Simulation summary

SiAs2O4 (P42/m) was studied in r²SCAN, where its mean atomic volume equals 20.5 A^3/atom.
CsCuHgSe2 (I-4m2) was studied in r2SCAN+rVV10, where its mean atomic volume equals 26.6 A^3/atom.
YScCl6 (R3) was studied in r2SCAN+rVV10, where its mean atomic volume equals 27.6 A^3/atom.
FeH(OH)F2·H2O (Cm) was studied in r2SCAN+rVV10, where its mean atomic volume equals 9.0 A^3/atom.
Within r2SCAN+U, NiCrF6 (Fm-3m) is found to have a mean atomic volume of 13.8 A^3/atom.
Within r2SCAN+rVV10, Fe2CoIr (Imm2) is found to have a mean atomic volume of 12.4 A^3/atom.
Cd3PI3 (Pm) was studied in r2SCAN+rVV10, where its mean atomic volume equals 35.4 A^3/atom.
KFe4S5 (C2/m) was studied in r²SCAN, where its mean atomic volume equals 24.1 A^3/atom.
Ni2TiO4 (Cmmm) was studied in r²SCAN, where its mean atomic volume equals 10.3 A^3/atom.
Cs3PuO4(OH)2·3H2O (C2/c) was studied in r2SCAN+rVV10, where its mean atomic volume equals 13.2 A^3/atom. In experiments on Cs3PuO4(OH)2·3H2O (C2/c), the volume is 13.76 Å³/atom (293 K, diffraction).
Within rev-vdW-DF2, AuTeBr7 (P1) is found to have a mean atomic volume of 32.9 A^3/atom.
Li9Zr2N6 (C2) was studied in r²SCAN, where its mean atomic volume equals 11.1 A^3/atom.